Calculated properties

## Mg1 Na2 Sn1 (P6_3/mmc, No. 194)
r2SCAN+rVV10 results
volume per atom: 27.2 A^3/atom
measured: volume 27.85 Å³/atom (293 K, diffraction)